DFT-r2SCAN predicts that Zn₂CaSiAs (I4mm, no. 107) has a density ρ of 4.765 g cm⁻³, a mean nearest-neighbour (NN) spacing of 2.620 Å, a lattice parameter a of 4.074 Å, a unit cell dimension c of 11.50 Å and a ⟨dNN⟩ (Zn site, 4-fold coordination) of 2.567 Å.
DFT-PBEsol gives Co₂LiGe (Fm-3m, no. 225) a density ρ of 7.767 g cm⁻³, a mean nearest-neighbour (NN) spacing of 2.393 Å, a lattice parameter a of 5.527 Å and a ⟨dNN⟩ (Co site, 8-fold coordination) of 2.393 Å. When Co2LiGe (Fm-3m) is measured, a = 5.673 Å (diffraction).
DFT-r2SCAN gives SnCuSc (P6₃mc, no. 186) a density ρ of 6.593 g cm⁻³, a mean nearest-neighbour (NN) spacing of 2.675 Å, a lattice parameter a of 4.379 Å, a unit cell dimension c of 6.893 Å and a ⟨dNN⟩ (Sc site, 14-fold coordination) of 3.132 Å. When SnCuSc (P63mc) is measured, a = 4.388, c = 6.83 Å (powder and single-crystal XRD).
DFT-PBEsol predicts that Ga₂NiSe₄ (I-42m, no. 121) has a density ρ of 5.484 g cm⁻³, a mean nearest-neighbour (NN) spacing of 2.352 Å, a lattice parameter a of 5.304 Å and a ⟨dNN⟩ (Ni site, 4-fold coordination) of 2.324 Å.
DFT-r2SCAN gives Cd₃BeS₂Te₂ (Cm, no. 8) a density ρ of 5.212 g cm⁻³, a mean nearest-neighbour (NN) spacing of 2.429 Å, a lattice parameter a of 13.93 Å, a unit-cell parameter b of 4.187 Å, a unit cell dimension c of 7.398 Å and a conventional-cell β of 100.7 deg.
HSE06+D3 predicts that C₂HgN₂S₂ (P2₁/c, no. 14) has a density ρ of 3.678 g cm⁻³, a mean nearest-neighbour (NN) spacing of 1.478 Å, a lattice parameter a of 5.989 Å, a unit-cell parameter b of 4.189 Å, a unit cell dimension c of 11.40 Å and a conventional-cell β of 90.82 deg. Measurements on C2HgN2S2 (C2/m) find a density of 3.71 g/cm³.
DFT-r2SCAN gives InGaNAs (Pmn2₁, no. 31) a density ρ of 6.058 g cm⁻³, a mean nearest-neighbour (NN) spacing of 2.121 Å, a lattice parameter a of 3.778 Å, a unit-cell parameter b of 7.472 Å, a unit cell dimension c of 5.310 Å and a mean In–neighbor distance (3 nearest neighbors) of 2.220 Å.
DFT-r2SCAN predicts that Ga₂CuLaAg (I-4m2, no. 119) has a density ρ of 7.542 g cm⁻³, a mean nearest-neighbour (NN) spacing of 2.688 Å, a lattice parameter a of 4.428 Å, a unit cell dimension c of 10.10 Å and a ⟨dNN⟩ (Ag site, 4-fold coordination) of 2.560 Å.
DFT-r2SCAN predicts that AlAg₂Au₂ (I4/mmm, no. 139) has a density ρ of 12.57 g cm⁻³, a mean nearest-neighbour (NN) spacing of 2.754 Å, a lattice parameter a of 3.056 Å, a unit cell dimension c of 18.02 Å and a ⟨dNN⟩ (Au site, 13-fold coordination) of 2.910 Å.
DFT-r2SCAN gives Ru4AlSn3 (Im-3m) a density ρ of 10.43 g cm⁻³, a mean nearest-neighbour (NN) spacing of 2.730 Å, a lattice parameter a of 6.305 Å, a mean Al–neighbor distance (8 nearest neighbors) of 2.730 Å and a mean Sn–neighbor distance (8 nearest neighbors) of 2.730 Å.
DFT-r2SCAN predicts that BaZrSi2O7 (C2) has a density ρ of 4.440 g cm⁻³, a mean nearest-neighbour (NN) spacing of 1.748 Å, a lattice parameter a of 7.191 Å, a unit-cell parameter b of 8.854 Å, a unit cell dimension c of 4.717 Å and a conventional-cell β of 98.85 deg.
HSE06+D3 predicts that SrO₄I₂ (Ccce, no. 68) has a density ρ of 4.900 g cm⁻³, a mean nearest-neighbour (NN) spacing of 1.956 Å, a lattice parameter a of 6.215 Å, a unit-cell parameter b of 14.80 Å, a unit cell dimension c of 5.973 Å and a ⟨dNN⟩ (I site, 2-fold coordination) of 1.847 Å.
DFT-r2SCAN gives ZnAg₂GeSe₄ (I-42m, no. 121) a density ρ of 5.597 g cm⁻³, a mean nearest-neighbour (NN) spacing of 2.465 Å, a lattice parameter a of 5.628 Å, a unit cell dimension c of 12.55 Å and a mean Se–neighbor distance (4 nearest neighbors) of 2.537 Å.
DFT-r2SCAN predicts that Sr3CaN4H2 (P1) has a density ρ of 3.499 g cm⁻³, a mean nearest-neighbour (NN) spacing of 1.963 Å, a lattice parameter a of 4.203 Å, a unit-cell parameter b of 6.478 Å, a unit cell dimension c of 6.823 Å and a mean Sr–neighbor distance (7 nearest neighbors) of 2.600 Å.
DFT-r2SCAN gives OsCaBaO₆ (P3, no. 143) a density ρ of 6.476 g cm⁻³, a mean nearest-neighbour (NN) spacing of 2.003 Å, a lattice parameter a of 5.559 Å, a unit cell dimension c of 4.442 Å, a mean Ca–neighbor distance (6 nearest neighbors) of 2.459 Å and a mean Ba–neighbor distance (6 nearest neighbors) of 2.724 Å.
r2SCAN+rVV10 gives Mo₂PtS₃Se₃ (P3m1, no. 156) a density ρ of 6.716 g cm⁻³, a mean nearest-neighbour (NN) spacing of 2.452 Å, a lattice parameter a of 3.418 Å, a unit cell dimension c of 17.60 Å and a ⟨dNN⟩ (Mo site, 6-fold coordination) of 2.500 Å.
DFT-r2SCAN gives BeZnSe2 (I-42d) a density ρ of 4.880 g cm⁻³, a mean nearest-neighbour (NN) spacing of 2.296 Å, a lattice parameter a of 5.434 Å, a unit cell dimension c of 10.71 Å and a mean Zn–neighbor distance (4 nearest neighbors) of 2.444 Å.
DFT-HSE06 predicts that Cs2AgPBr6 (Fm-3m) has a density ρ of 4.539 g cm⁻³, a mean nearest-neighbour (NN) spacing of 2.861 Å, a lattice parameter a of 10.90 Å and a ⟨dNN⟩ (P site, 6-fold coordination) of 2.576 Å.
DFT-r2SCAN predicts that Ta3Nb5Pt2 (Amm2) has a density ρ of 13.33 g cm⁻³, a mean nearest-neighbour (NN) spacing of 2.772 Å, a lattice parameter a of 3.531 Å, a unit-cell parameter b of 4.380 Å, a unit cell dimension c of 22.52 Å and a mean Nb–neighbor distance (14 nearest neighbors) of 3.046 Å.
DFT-r2SCAN gives BaSrTi2O6 (Fm-3m) a density ρ of 5.603 g cm⁻³, a mean nearest-neighbour (NN) spacing of 2.140 Å, a lattice parameter a of 7.905 Å, a mean Sr–neighbor distance (12 nearest neighbors) of 2.795 Å and a mean Ba–neighbor distance (12 nearest neighbors) of 2.795 Å.
DFT-r2SCAN gives Ag₃Mg (P6₃/mmc, no. 194) a density ρ of 8.267 g cm⁻³, a mean nearest-neighbour (NN) spacing of 2.909 Å, a lattice parameter a of 5.821 Å, a unit cell dimension c of 4.763 Å and a ⟨dNN⟩ (Mg site, 12-fold coordination) of 2.913 Å.
HSE06+D3 predicts that AlGaSeS (Pm) has a density ρ of 3.625 g cm⁻³, a mean nearest-neighbour (NN) spacing of 2.340 Å, a lattice parameter a of 6.355 Å, a unit-cell parameter b of 3.673 Å, a unit cell dimension c of 8.399 Å and a conventional-cell β of 103.9 deg.
r2SCAN+D3(BJ) predicts that TlHSe (P-1, no. 2) has a density ρ of 6.110 g cm⁻³, a mean nearest-neighbour (NN) spacing of 2.061 Å, a lattice parameter a of 4.143 Å, a unit-cell parameter b of 4.144 Å, a unit cell dimension c of 10.39 Å and a ⟨dNN⟩ (Tl site, 4-fold coordination) of 2.750 Å.
DFT-r2SCAN gives AlWO₄ (P2₁/c, no. 14) a density ρ of 7.498 g cm⁻³, a mean nearest-neighbour (NN) spacing of 1.912 Å, a lattice parameter a of 5.388 Å, a unit-cell parameter b of 4.531 Å, a unit cell dimension c of 5.478 Å and a conventional-cell β of 114.5 deg. As measured, AlWO4 (C2/m) has a density of 7.69 g/cm³ (single crystal).
DFT-PBEsol predicts that HfTiZr6 (Cmmm) has a density ρ of 7.553 g cm⁻³, a mean nearest-neighbour (NN) spacing of 2.946 Å, a lattice parameter a of 6.994 Å, a unit-cell parameter b of 9.990 Å, a unit cell dimension c of 4.869 Å and a mean first-shell distance ⟨R⟩ for the Zr site of 3.130 Å.
DFT-r2SCAN predicts that Sn₂AgNi₂ (P3m1, no. 156) has a density ρ of 9.081 g cm⁻³, a mean nearest-neighbour (NN) spacing of 2.590 Å, a lattice parameter a of 4.271 Å, a unit cell dimension c of 5.357 Å and a ⟨dNN⟩ (Ni site, 11-fold coordination) of 2.716 Å.
DFT-r2SCAN gives Bi₃AuCu₂Mg₆ (Immm, no. 71) a density ρ of 6.875 g cm⁻³, a mean nearest-neighbour (NN) spacing of 2.825 Å, a lattice parameter a of 4.150 Å, a unit-cell parameter b of 8.042 Å, a unit cell dimension c of 15.88 Å and a ⟨dNN⟩ (Mg site, 8-fold coordination) of 3.046 Å.
DFT-r2SCAN predicts that Al₂GaTi (I4/mmm, no. 139) has a density ρ of 4.561 g cm⁻³, a mean nearest-neighbour (NN) spacing of 2.682 Å, a lattice parameter a of 3.792 Å, a unit cell dimension c of 8.685 Å and a ⟨dNN⟩ (Ti site, 12-fold coordination) of 2.816 Å.
DFT-r2SCAN predicts that Ga5Al3Sb8 (P3m1) has a density ρ of 5.011 g cm⁻³, a mean nearest-neighbour (NN) spacing of 2.660 Å, a lattice parameter a of 4.335 Å, a unit cell dimension c of 28.58 Å and a ⟨dNN⟩ (Sb site, 4-fold coordination) of 2.663 Å.
DFT-r2SCAN predicts that TaNb2HfC4 (P3m1) has a density ρ of 9.030 g cm⁻³, a mean nearest-neighbour (NN) spacing of 2.109 Å, a lattice parameter a of 3.685 Å, a unit cell dimension c of 9.278 Å and a ⟨dNN⟩ (Hf site, 4-fold coordination) of 2.196 Å.
DFT-PBEsol predicts that CrMn₂Mo₃V₆ (Cmmm, no. 65) has a density ρ of 8.132 g cm⁻³, a mean nearest-neighbour (NN) spacing of 2.531 Å, a lattice parameter a of 4.175 Å, a unit-cell parameter b of 12.51 Å, a unit cell dimension c of 5.907 Å and a mean Cr–neighbor distance (8 nearest neighbors) of 2.520 Å.
DFT-r2SCAN gives ordered Hg₀.₂₅Zn₀.₇₅Se (P3m1, no. 156) a density ρ of 6.083 g cm⁻³, a mean nearest-neighbour (NN) spacing of 2.478 Å, a lattice parameter a of 4.075 Å, a unit cell dimension c of 13.53 Å and a ⟨dNN⟩ (Se site, 4-fold coordination) of 2.513 Å.